Simulation summary

## Au$_2$Ga$_2$SeS$_3$ [Cm, no. 8]
DFT-PBEsol results
cell volume per atom: 23.8 A^3/atom

## GeSe [R$\bar{3}$m, no. 166]
DFT (LDA) results
cell volume per atom: 22.0 A^3/atom
experiment: GeSe (Pnma): volume 22.91 Å³/atom (diffraction)